DFT results

calcium oxide (CaO), (001)-oriented film, about 14 Å thick, with Mg for the outermost Ca by HSE => theoretical E$_g$^dir 4.406 eV
GeTiO3 (R-3) by HSE => theoretical E$_g$^dir 2.486 eV
HfSSe (P3m1), nanosheet, 3 layers by GGA-PBE => theoretical E$_g$^dir 1.535 eV
HfO$_4$Zr (P2/c) by HSE06@PBE => theoretical E$_g$^dir 6.169 eV
Pb$_2$SeSnTe$_2$ (P$\bar{3}$m1) by r2SCAN+rVV10 => theoretical E$_g$^dir 0.530 eV
CdZnSSe (Pmc21), (010) surface, 21.1 Å film by HSE06@PBE => theoretical E$_g$^dir 2.136 eV [measured: Cd0.5Zn0.5S0.5Se0.5 (wurtzite, P63mc): band gap = 2.43 eV (film, 300 K, optical transmission)]
zinc-blende BP (F-43m) by HSE => theoretical E$_g$^dir 4.372 eV [measured: BP (F-43m): smallest direct gap = 4.25 eV (film, photo- and electroreflectance)]
Mo$_2$STe$_3$ (Cm), nanosheet, 2 layers by vdW-DF-C09 => theoretical E$_g$^dir 0.769 eV
S$_3$SeW$_2$ (Pm), nanosheet, 1 layer by DFT-LDA => theoretical E$_g$^dir 1.754 eV
Al$_2$InN$_3$, (11$\bar{2}$0)-oriented film, about 10 Å thick (on the ordered crystal's own axes), with Y for the outermost In by GGA-PBE => theoretical E$_g$^dir 1.478 eV
1T-tin disulfide, nanosheet, 2 layers by PBE0@PBE => theoretical E$_g$^dir 3.247 eV [measured: bulk SnS2 (CdI2 type, P-3m1): smallest direct gap = 2.88 eV (single crystal, forbidden direct transitions, optical absorption)]
BaHfN2 (R3m) by HSE => theoretical E$_g$^dir 3.276 eV [measured: BaHfN2 (P4/nmm): smallest direct gap = 2.18 eV (298 K, diffuse reflectance)]
BiSbSeTe$_2$ (Pm) by HSE06@PBE => theoretical E$_g$^dir 0.213 eV
In2GaP2As (Imm2), (010) surface, 18.3 Å film by HSE06@PBE => theoretical E$_g$^dir 1.605 eV
AlInP$_2$ (P$\bar{4}$m2) by HSE06@PBE => theoretical E$_g$^dir 2.136 eV [measured: Al0.5In0.5P (alloy, F-43m): smallest direct gap = 2.61 eV (film, 6e+17 carriers per cm³, p-type cladding layer in laser structure, photoreflectance)]
In2GaAl2P5 (R3m) by HSE06+D3(BJ) => theoretical E$_g$^dir 2.016 eV